Calculated properties

DFT (r2SCAN) run on Ba₂Mg₆Pb₃ (P6̄2m) finished: atomic volume = 30.4 Å^3/atom
hybrid DFT (HSE06) run on K2MgGeTe4 (I-42m) finished: atomic volume = 33.9 Å^3/atom
DFT (r2SCAN) run on Rb₂Cr₂O₇ (C2/c), (1 0 0) facet, treated as non-magnetic finished: surface energy per unit area = 0.15 J/m^2
r²SCAN+D4 run on ZnAl2 (P-3m1) finished: B0 = 94 GPa
PBE0 run on KZrF₅ (P1̄) finished: calculated lowest direct bandgap = 8.94 eV, bandgap calculated with spin–orbit coupling (SOC) = 8.94 eV, ρ = 3.83 g/cc, decomposition energy ΔEd (compound minus competing phases) = -23 meV atom⁻¹
evGW0 from r²SCAN run on ordered Hg₀.₂Cd₀.₈Te (R3m) finished: Eg^dir (evGW₀) = 1.09 eV; vs measured: Hg0.2Cd0.8Te (alloy, F-43m): band gap 1.05 eV (300 K, optical transmission)
DFT (r2SCAN) run on Fe₈Ga (I4/mmm) finished: formation energy per atom = -0.04 eV/atom
DFT (r2SCAN) run on L12 Fe3Ni (Pm-3m) finished: net spin moment = 2.29 μB per atom
r²SCAN+rVV10 run on Rb₂AgTaS₄ (Fddd) finished: net spin moment = 0.00 μB per atom
hybrid DFT (HSE06) run on Ba₂Pd(AsO₄)₂ (C2/m) finished: calculated lowest direct bandgap = 3.67 eV
DFT (r2SCAN) run on Rh3Te2 (Cmcm) finished: atomic volume = 18.0 Å^3/atom; vs measured: volume 17.70 Å³/atom (diffraction)
hybrid DFT (HSE06) run on BeCdSn2Sb4 (I-42m) (remark: without spin-orbit coupling) finished: calculated band-gap energy = 0.15 eV
Boltzmann equation in PBEsol run on Cu2InAlTe4 (I-4), temperature: 300 finished: isotropic average of κph at room temperature from the Peierls-Boltzmann equation at the PBEsol level = 8.44 W/(m·K), lattice thermal conductivity along the least conductive direction at room temperature (BTE, PBEsol) = 7.82 W/(m·K), PBEsol-BTE phonon thermal conductivity anisotropy factor (maximum/minimum) at room temperature = 1.12, PBEsol-BTE average phonon linewidth normalized by frequency at room temperature = 1.25 %, coherence fraction κC/κL at room temperature (PBEsol, BTE) = 0.85 %
DFT (r2SCAN) run on Ac₃Pt₇Cu₂ (R3̄m) finished: B0 = 148 GPa
DFT (r2SCAN) run on Ba₃ZnAl₄ (P6₃mc) finished: B0 = 34 GPa
r²SCAN+U run on CaLaFeMoO₆ (P2₁) finished: modulus of rigidity = 75 GPa, Young's modulus of elasticity = 197 GPa
Boltzmann equation in r²SCAN, with Ba's mass set to 87.6 run on Ba3Ga3TaSi2O14 (P321), temperature: 300, mass of: Ba, mass: 87.6 finished: relative coherence contribution to the lattice thermal conductivity at room temperature (BTE, r2SCAN, one element's mass changed) = 14.42 %, four-phonon contribution to the total scattering rate of heat-carrying phonons at room temperature with one element's mass modified (BTE, r2SCAN) = 6.5 %, mean free path Λ50 at which the normalized cumulative κ_lat reaches 0.5 (r²SCAN BTE, one element's mass modified, T = 300 K) = 42.4 nm, r2SCAN phonon thermal conductivity in the a direction at room temperature from Boltzmann transport theory with one element's mass artificially altered = 2.44 W/(m·K), b-axis lattice thermal conductivity at room temperature (BTE, r2SCAN) with the atomic mass of one element changed = 2.44 W/(m·K), c-axis lattice thermal conductivity at room temperature from the Boltzmann transport equation in r2SCAN with the atomic mass of one element altered = 3.67 W/(m·K)
DFT (r2SCAN) run on Na₂MnGeO₄ (Pc) finished: ρ = 3.57 g/cc, decomposition energy ΔEd (compound minus competing phases) = 3 meV atom⁻¹, cohesive energy = 4.52 eV/atom
r²SCANh, of the electrons alone, at long wavelengths run on LaZrSbO₆ (P312) finished: double refraction = 0.126, refractive index n = 1.927
DFT (r2SCAN) run on Ag8Cd (I4/mmm) finished: lowest principal value of ρe-ph at room temperature from r2SCAN with any correction for spin-orbit interaction = 2.55 uOhm cm
DFT (r2SCAN) run on ordered Zr₀.₇₅Ti₀.₂₅N (Cmmm), spin-orbit: if heavy finished: phonon contribution to the resistivity at room temperature along the best-conducting axis = 19.19 uOhm cm, ratio of the resistivity along the least conductive direction to that along the most conductive = 1.08, electrical resistivity due to phonon scattering at 77 K in the Ziman approximation, using r2SCAN with any correction for spin-orbit interaction = 2.12 uOhm cm, r2SCAN phonon-limited temperature coefficient of resistivity α at room temperature with any correction for spin-orbit coupling = 0.411 % per K, electron Drude lifetime τD at room temperature from r2SCAN, with spin–orbit correction if any = 4.1 fs, unscreened free-carrier plasma energy (r2SCAN meta-GGA, any SOC correction included) = 7.69 eV
r²SCAN+rVV10 run on Sb₅Se (Imm2) finished: modulus of rigidity = 18 GPa, Young's modulus of elasticity = 48 GPa
hybrid DFT (HSE06) run on Zn₄B₆O₁₂Se (I4̄3m) finished: τ_4ph⁻¹/τ_tot⁻¹ for heat-carrying phonons at room temperature (HSE06, Boltzmann equation) = 3.7 %
ensemble Monte Carlo (on r²SCAN's valleys corrected by HSE06) run on Sr2CaMoO6 (P21/c) (remark: with couplings borrowed from higher states) finished: electron drift velocity at 300 kV/cm = 0.58 10⁷ cm/s
DFT (r2SCAN) run on Sc₄C₃ (I4̄3d) finished: EPC constant λ at a p-type doping level of 0.1 holes/atom (r2SCAN) = 0.39, logarithmic average frequency of the Eliashberg function α²F(ω) from r2SCAN with 0.1 doped holes per atom = 27.4 meV, r2SCAN superconducting transition temperature from anisotropic theory with 0.1 holes per atom = 0.8 K, r2SCAN-calculated critical temperature for superconductivity at a hole doping level of 0.1 per atom = 1.0 K
Meep, on r²SCAN run on TaNb3Ga2C2 (P3m1) finished: image contrast of the mask's dense lines = 94.4 %, best focus (BF) difference between two pitches on the photomask = 5.5 nm
r²SCAN+rVV10 run on Li₂Pt₂Sn (P1̄), (1 0 1) facet finished: surface energy per unit area = 1.21 J/m^2
HSE06+D3 run on RhPBr₂ (C2/m) finished: atomic volume = 22.4 Å^3/atom
DFT (r2SCAN) run on La₃IrSn (Pnma) finished: ρ = 7.79 g/cc, decomposition energy ΔEd (compound minus competing phases) = -15 meV atom⁻¹, cohesive energy = 5.29 eV/atom, N(EF) = 0.68 per eV per atom
DFT (r2SCAN) run on Hf₂SnN MAX phase (P6₃/mmc) finished: average interband ε2 from 800 to 2500 nm = 32.3, average C_abs/V of a small sphere in water (λ = 700–1350 nm) = 5.3 μm² per μm³, average C_abs/V of a small sphere in water (λ = 400–700 nm) = 13.9 μm² per μm³
DFT (r2SCAN) run on Ti₃Ru₄Si (R3̄m) finished: net spin moment = 0.00 μB per atom
DFT (r2SCAN) run on ThRhSi3 (I4mm) finished: modulus of rigidity = 67 GPa, Young's modulus of elasticity = 172 GPa